Calculated properties

compound; symmetry; system; experiment; theory; remark; result
Cs2Sn2O3 (cesium tin oxide); I213, No. 199; -; -; r²SCAN+rVV10; -; calculated band gap 1.7 eV
4H polytype of SiC containing 10^20 Al dopant atoms/cm³ after 2200 °C growth in a 10^−1 bar hydrogen ambient with anion share 1 followed by annealing at 1200 °C; -; -; -; VASP (PBEsol); hydrogen from H2 or its compound with the anion, whichever gives it the lower chemical potential; "log10 of the holes per cm³ 19.40; acceptor level 0.160 eV; supersaturation -0.695 eV"
SrSiAs2; I-42d; -; -; the study of doping limits (r²SCAN, against HSE06's band edges); -; p-type doping limit above the valence-band top -0.82 eV
O1-CoO2; -; -; CoO2 (Cm): volume = 10.12 Å³/atom (diffraction); r²SCAN+U; -; volume 10 Å³/atom
LiNiF4; C2/m; -; -; r²SCAN, with faces that a learned potential relaxed and DFT didn't; -; formation energy of a 5 nm particle, from slabs that a learned potential relaxed and DFT didn't -2.353 eV per atom
antiperovskite Ca3SnO; -; (110) face; -; r²SCAN+rVV10; -; surface energy 1.1 J/m2
β-Li5AlO4; -; -; -; r²SCAN; -; electronic permittivity by r2SCAN 2.65
SiO2; C2/m, No. 12; (201) face; SiO2 (phase not stated): mean surface energy = 0.287 J/m²; r²SCAN+rVV10; may be polar; surface energy 1.8 J/m2